* Pb2TiNbO6 (P4/mmm, No. 123), -4.5% uniaxial strain along [110]: PBEsol computed band-gap energy 0.00 eV
* CuPt-ordered InAs0.5Sb0.5, +1.2% shear strain between [1-100] and [11-20]: PBE E_strain 0.292 meV/atom, shearing stress 0.233 GPa
* CoNiSi2 (Pmn21, No. 31), +3% biaxial strain in the (100) plane: GFN1-xTB (tight binding) E_strain 11.88 meV/atom, average in-plane stress (tensile positive) 4.774 GPa
* indium phosphide, -1.5% biaxial strain in the (001) plane: GFN1-xTB (tight binding) V/N 26.3 Å³/atom; vs lab value: unstrained InP (F-43m): volume = 25.03 Å³/atom (diffraction)